DFT results

[r²SCAN] B1 InP: volume per atom = 20.8 Å3/atom [experiment: InP (F-43m): volume 25.03 Å³/atom (diffraction)]
[PET-MAD-S 1.6 (machine-learned potential)] Ag1 V3 (Pm-3m), at 2.5 GPa: volume per atom = 14.2 Å3/atom
[GGA-PBEsol] Pb4GeS5 (I4): volume per atom = 24.7 Å3/atom
[r2SCAN+D3(BJ)] C2 N2 Se2 Zn1 (C2/m), at 0.5 GPa: volume per atom = 18.1 Å3/atom